First-principles data

CuNCO (space group Cm); LDA (remark: doubtful); harmonic average of the effective mass of holes over crystal directions: 3.471 m_e
Pb2MnWO6 (space group C2/m), spins parallel; r2SCAN; net spin moment: 0.50 μB per atom
ordered Zn$_{0.5}$Hg$_{0.5}$S$_{0.5}$Se$_{0.5}$ (space group P3m1); evGW0@r²SCAN; theoretical band-gap energy: 1.20 eV
Pb3SSeTe (space group Imm2); PBEsol; formation energy: -0.46 eV/atom
In$_{5}$C$_{3}$P (space group P6$_{3}$mc); r2SCAN; mean density of states in a window of roughly ±0.4 eV centred on E$_{F}$: 0.070 states/eV per atom
MgSc2SnO6 (space group P-6m2); HSE06; mass density: 4.556 g/cm3; mean nearest-neighbour distance: 1.996 angstrom; cell parameter a: 3.487 angstrom; cell parameter along the c axis: 11.39 angstrom; mean distance d$_{avg}$ of the 5 nearest atoms from the Sn site: 1.988 angstrom
ordered In$_{0.4}$Ga$_{0.6}$P$_{0.8}$As$_{0.2}$ (space group R3m); r2SCAN; formation energy: -0.40 eV/atom
PtSiGe (space group I$\bar{4}$); MACE-MPA-0 (machine-learned potential); G$_{VRH}$: 29.63 GPa; E$_{Hill}$: 83.09 GPa; max. Γ phonon freq. (computed cell): 312.6 cm⁻¹; relative energy vs. P4/nmm ordering: 31.97 meV atom⁻¹; Poisson's ratio (Voigt–Reuss–Hill average): 0.402; longitudinal acoustic velocity (polycrystalline average): 4.405 km s⁻¹
ScHf2As (space group Cmcm); LDA; theoretical band-gap energy: 0.00 eV
CuCoSnSe$_{4}$ (space group Imma); PET-OMat-S (machine-learned potential); G$_{VRH}$: 31.68 GPa; E$_{Hill}$: 82.39 GPa; Poisson's ratio (Voigt–Reuss–Hill average): 0.300; longitudinal acoustic velocity (polycrystalline average): 4.231 km s⁻¹; transverse sound velocity v$_{t}$ of the polycrystalline aggregate: 2.261 km s⁻¹; θ$_{D}$ from the mean sound velocity: 271.1 K
CuAgCdSiSe$_{2}$Te$_{2}$ (space group Ama2); WC (remark: doubtful: it includes the strain energy of another functional's geometry); relative energy vs. C2 ordering: 7.604 meV atom⁻¹
TaSe$_{2}$ (tantalum(IV) selenide) (space group P$\bar{6}$m2); r²SCAN+D3(BJ); V/N: 22.1 Å3/atom [measured: TaSe2 (P63/mmc): volume 21.67 Å³/atom (diffraction)]
ordered Sc$_{0.5}$In$_{0.5}$N (space group Cm); MACE-MPA-0 (machine-learned potential); V/N: 12.3 Å3/atom
Cr2B (space group I4/mcm), -1% uniaxial strain along [001]; PBEsol; mean density of states in a window of roughly ±0.2 eV centred on E$_{F}$: 0.880 states/eV per atom; strain energy: 1.291 meV atom⁻¹; uniaxial tensile stress (negative in compression): -4.221 GPa
La$_{9}$Co$_{2}$Sn$_{3}$ (space group P$\bar{3}$m1); PET-OMat-S (machine-learned potential); V/N: 30.8 Å3/atom
CuPtNi$_{2}$Al$_{2}$ (space group Amm2), +1.6% uniaxial strain along [001], other dimensions held; EAM (force field); strain energy: 1.542 meV atom⁻¹; uniaxial tensile stress (negative in compression): 2.329 GPa
Sb$_{3}$Ga$_{3}$N$_{5}$As (space group P3m1), at 2 GPa; r²SCAN+D3(BJ); V/N: 16.6 Å3/atom
Al$_{3}$S$_{4}$ (space group Fd$\bar{3}$m); r2SCAN; V/N: 18.0 Å3/atom
M-gadolinium orthoniobate, +2% uniaxial strain along [010], other dimensions held; HSE06; harmonic average of the effective mass of holes over crystal directions: 1.560 m_e; highest spin magnetic moment among all atomic sites: 6.941 Bohr magnetons
ordered In$_{0.125}$Sc$_{0.875}$N (space group R$\bar{3}$m); SevenNet-0 (machine-learned potential); G$_{VRH}$: 92.25 GPa; E$_{Hill}$: 235.2 GPa; elastic constant C$_{11}$: 311.4 GPa; elastic constant C$_{12}$: 116.9 GPa; elastic constant C$_{13}$: 101.1 GPa; elastic constant C$_{33}$: 305.0 GPa
MgBe$_{3}$Se$_{4}$ (space group P$\bar{4}$3m), +3% biaxial strain in the (001) plane, other dimensions held; B1WC; theoretical band-gap energy: 3.51 eV
LuC$_{2}$ (lutetium dicarbide) (space group C2/c), on the lattice of GdC2; PBEsol; mean density of states in a window of roughly ±0.2 eV centred on E$_{F}$: 0.274 states/eV per atom
Hf4ZnIn3 (space group I4/mmm); PET-OMat-S (machine-learned potential); formation energy: -0.15 eV/atom
Cu$_{3}$AsS$_{4}$ (space group Pc); r2SCAN; formation energy: -0.22 eV/atom [measured: Cu3AsS4 (enargite, Pmn21): formation enthalpy -179 kJ/mol, or -0.2319 eV/atom (298.15 K)]